Simulation summary

Calculations on B2NP (P-6m2, no. 187) with rev-vdW-DF2 yield a V/N of 12.2 Å^3/atom. Calculations on LaBiFe2O6 (R3, no. 146) with PBE yield a largest on-site spin moment of 3.552 Bohr magnetons. Calculations on YAlInN3 (P3m1) with r2SCAN+rVV10 yield a ΔE_f of -1.00 eV/atom. With rev-vdW-DF2, we obtain for ZnCTe2 (R3m, no. 160) (using the HgCTe2 cell parameters) a nearest-neighbor distance averaged over all atoms of 2.246 Å and a Zn-site bond distance averaged over the first neighbor shell of 2.006 Å. With PBE0, we obtain for BaCd2P2 (P-3m1) (-0.5% biaxial strain in the (11-20) plane) a calculated VBM–CBM gap of 1.93 eV. Experiment gives unstrained BaCd2P2 (P-3m1) a band gap of 1.46 eV (powder, photoluminescence). Calculations on ScGe2NbO6 (Amm2) (-1% biaxial strain in the (001) plane) with PET-MAD-S 1.6 (machine-learned potential) yield an E_strained − E_unstrained of 1.627 meV per atom and a mean in-plane stress σ_∥ (positive = tensile) of -1.894 GPa. Calculations on TaNbN2 (P-6m2) with PBE yield a unit cell dimension a of 2.953 Å, a lattice constant c of 5.777 Å, a density ρ of 11.49 g/cm^3, a nearest-neighbor distance averaged over all atoms of 2.233 Å, a d_min(N–first shell) of 2.232 Å and a d_max from N to its first coordination shell of 2.236 Å. With PET-OMAD-S+D3(BJ) (machine-learned potential), we obtain for Sn3ZrS4Se4 (P-3m1, no. 164) a Hill shear modulus of 24.87 GPa, an E_Hill of 62.68 GPa, an elastic stiffness constant C11 of 120.3 GPa, an elastic stiffness constant C12 of 35.19 GPa, an elastic stiffness constant C13 of 22.89 GPa and an elastic stiffness constant C33 of 43.02 GPa. With PBEsol, we obtain for RuO2 (I4_1/amd, no. 141) a total density of states (TDOS) at E_F of 0.704 states/eV per atom and an energy difference ΔE vs. the rutile-type polymorph of 211.6 meV per atom. With PBEsol, we obtain for Ti3VO6 (R3, no. 146) (uniaxially strained by +2.25% along [11-20], zero transverse strain) (remark: doubtful) a mean density of states in a window of roughly ±0.2 eV centred on E_F of 0.276 states/eV per atom. Calculations on SnGe11 (P3m1, no. 156) with PET-OMAD-S (machine-learned potential) yield a ΔE_f of 0.03 eV/atom. Calculations on MgNiGeO4 (Imma, no. 74) with PBE+U yield a V/N of 10.6 Å^3/atom. Calculations on Bi2O2Se (I4/mmm, no. 139) (-0.75% uniaxial deformation along [001]) with LDA (VWN) yield a calculated minimum direct band gap of 1.219 eV. With vdW-DF-cx, we obtain for InAl5N6 (Cm, no. 8) (biaxially strained by +2.4% in the (100) plane, cell otherwise fixed) an effective mass of electrons of 0.28 m0. Calculations on a 2D form of ordered HfS0.5Se1.5 (strained +1.5% along both in-plane axes) with PBE (remark: without LO-TO splitting) yield a highest optical phonon frequency at Γ of 280 1/cm. With PBEsol, we obtain for Ru2PtCuAl2 (P-4m2, no. 115) (using the Co2PtCuAl2 cell parameters) a mean density of states in a window of roughly ±0.2 eV centred on E_F of 1.149 states/eV per atom.